compound  symmetry  case  experiment  method  result
alpha-CsCl  Pm-3m  +1.5% biaxial strain in the (110) plane  unstrained CsCl (Pm-3m): electronic permittivity 2.6  DFT (LDA)  lowest optical-branch frequency at the BZ center (negative for an imaginary mode) 96.96 1/cm; average ε∞ 3.128
hexagonal AsI2KSr2  #187  -  -  GW (G₀W₀@PBE)  theoretical direct band gap 1.814 eV
rhombohedral ordered In0.75Ga0.25As  #160  -  -  PET-OMat-S (machine-learned potential)  ΔEf -0.2 eV per atom
orthorhombic Ag5O4V  #31  -  -  DFT-r2SCAN  net magnetic moment μ 0.0 μB per atom
tetragonal AlNaO6Zr2  #123  -  -  MACE-MPA-0 (machine-learned potential)  volume per atom 14 Å³ per atom
trigonal AlN2W  #156  -  -  DFT-PBE  volume per atom 11 Å³ per atom
tetragonal Cu2LaSb4Y  #99  +1.2% strain applied along the [100] axis  -  MACE-MPA-0 (machine-learned potential)  volume per atom 24 Å³ per atom
orthorhombic MnNiO5Sr2  #46  -  -  PBE+U  net magnetic moment μ 0.6 μB per atom
trigonal SeTe2Zn3  #156  -  -  DFT-HSE06  theoretical band gap 1.8 eV
orthorhombic CdO3V  #63  relaxed from Cmcm  -  DFT-r2SCAN  ΔEf -2.1 eV per atom
Ge3Si3N8  Imm2  +1.5% biaxial strain in the (100) plane  -  MACE-MPA-0 (machine-learned potential)  elastic strain energy 7.897 meV per atom; average in-plane normal stress (+ tensile, − compressive) 8.765 GPa
trigonal Co8IrRh  #156  -  -  MACE-MPA-0 (machine-learned potential)  volume per atom 12 Å³ per atom
SnGe7Si2  R3m  +2% biaxial strain in the (0001) plane, other dimensions held  -  GFN1-xTB (tight binding)  DOS within ~0.2 eV of EF 0.044 states/eV per atom
TlScF4  P4/mmm  +2% uniaxial strain along [001]  -  DFT-PBEsol  avg. transverse strain εT -0.136 %
trigonal ordered Si0.5Ge0.5  #156  +0.75% strain applied along the [0001] axis  -  Tersoff (force field)  elastic strain energy 0.619 meV per atom; σ (uniaxial, tension positive) 1.225 GPa
cubic AgGaMnPt  #216  -  -  r2SCAN+rVV10  DOS within ~0.2 eV of EF 0.357 states/eV per atom; average Fermi velocity 8.572 10⁵ m/s; spin polarization P close to the Fermi level -15.13 %; maximum local spin moment 4.021 Bohr magnetons
orthorhombic ordered Na0.5Li0.5C  #44  +1% (010) biaxial strain  -  PBE+D4  theoretical direct band gap 3.741 eV
TiMoN2  P-6m2  +1.6% biaxial strain in the (0001) plane  -  LAK  DOS within ~0.2 eV of EF 0.287 states/eV per atom; average Fermi velocity 2.047 10⁵ m/s
monoclinic CoGePtSi  #11  -  -  MACE-MPA-0 (machine-learned potential)  isotropic shear modulus μ (Hill approximation) 71.65 GPa; polycrystalline Young's modulus (Hill) 188.5 GPa
NbTiN2  P-6  on the lattice of NbRuN2  -  DFT (LDA)  theoretical band gap 0.0 eV
monoclinic Al2GeN4Zn  #6  lattice fixed to that of ZnAl2SnN4  -  DFT-PBE  electron effective mass m* 0.19 m_0
NaCaLaBr6  P312  -  -  AM05  volume per atom 33 Å³ per atom
monoclinic Pb5S6Sn5Te4  #8  -1.2% (100) biaxial strain  -  PET-OMAD-S (machine-learned potential)  volume per atom 27 Å³ per atom
tetragonal CSiSn2  #115  -  -  PET-MAD-S 1.6 (machine-learned potential)  volume per atom 21 Å³ per atom